Crystal & Space group & Case & measured & Functional & Remark & Result \\
\hline
C1 Ge1 Si2 & R3m & uniaxially strained by +1% along [0001] & - & MACE-MPA-0 (machine-learned potential) & - & volume 14.8 Å³ per atom \\
Ta-W-Mo compound TaWMo & Fmm2 & +0.8% (001) biaxial strain & - & LDA & - & volume 16.0 Å³ per atom \\
MoZrS$_{4}$ (molybdenum zirconium sulfide) & Cmmm & pressurized to 3 GPa & - & GFN1-xTB (tight binding) & - & volume 20.3 Å³ per atom \\
1T-platinum diselenide & P$\bar{3}$m1 & - & volume 20.18 Å³/atom (diffraction) & LDA & - & volume 19.3 Å³ per atom \\
K$_{2}$TaNbO$_{6}$ (potassium tantalum niobium oxide) & P4/mmm & - & - & PET-OMat-S (machine-learned potential) & - & volume 13.2 Å³ per atom \\
Ba$_{2}$ZrSnO$_{6}$ (barium zirconium tin oxide) & Fm$\bar{3}$m & - & BaZr0.5Sn0.5O3 (alloy, Pm-3m): band gap 4.2 eV (UV-vis diffuse reflectance at room temperature) & HSE06@PBE & - & computed smallest direct gap 5.633 eV \\
Al3Nb3As8 & P-6 & - & - & PET-OMat-S (machine-learned potential) & - & bulk modulus 19 GPa \\
Al1 As2 In3 P2 & R3m & uniaxially strained by +0.75% along [1$\bar{1}$00] & - & PBE & doubtful: the gap is so narrow that the bands may be inverted & hole mass (harmonic mean over directions) 0.077 m_e \\